Q: What does DFT (LDA) give for a rutile stannic oxide(001) slab in P4_2/mnm (6.5 Å thick film)?
A: The calculated bandgap is 0.4 eV.
As measured, bulk SnO2 (rutile, P42/mnm) has a band gap of 3.5 eV.

Q: What does MACE-MPA-0 (machine-learned potential) give for LiGeTaO5 in C2/c?
A: The formation energy from the elements is -2.5 eV/atom.

Task: estimate the DFT-PBEsol result for a 2D sheet of PtTaS4 (remark: doubtful).
Answer: D(E) averaged from about 0.4 eV below to about 0.4 eV above E_F 0.454 states/eV per atom

Q: What does rVV10 give for orthorhombic tin(II) sulfide in Pnma?
A: The calculated bandgap is 1.0 eV.
Experiment gives it a band gap of 1.05 eV (alpha-SnS, orthorhombic Pnma).

Task: estimate the DFT-PBEsol result for a monoclinic nickel(II) tungstate(001) slab (9.8 Å thick film).
Answer: electron affinity χ 6.0 eV

Task: estimate the PET-OMAD-S (machine-learned potential) result for NbTa2C3 in Immm.
Answer: lowest zone-center optical phonon frequency (negative if imaginary) 90.91 1/cm

Task: estimate the DFT-r2SCAN result for B(C) (next to 4 Si) in NbSi4C5 in Cm (on 1 of 25 sublattice sites).
Answer: D(E) averaged from about 0.4 eV below to about 0.4 eV above E_F 0.187 states/eV per atom

Task: estimate the DFT-PBEsol result for AgSc2NaO4 in C2/m.
Answer: V/N 12 Å³/atom

Q: What does PW91 give for a (11-20) thin film of titanium(II) sulfide (TiS) (t ≈ 11 Å, outermost S atoms replaced with O)?
A: The vacuum work function is 3.1 eV.

Task: estimate the r2SCAN+D3(BJ)+SOC result for Hf(Zr) in TiZr2N3 in P-3m1 (on 1 of 8 sublattice sites).
Answer: D(E) averaged from about 0.4 eV below to about 0.4 eV above E_F 0.334 states/eV per atom

Q: What does rev-vdW-DF2 give for a 2D sheet of SnGeBi4Te8 in C2/m (thickness of 2 layers)?
A: The ionisation energy is 5.1 eV.

Q: What does DFT-PBEsol give for Hg(In) in beta-tin-type indium(III) antimonide (-1% equibiaxial strain parallel to (001), Hg doping level 12.5%)?
A: The D(E) averaged from about 0.4 eV below to about 0.4 eV above E_F is 0.391 states/eV per atom.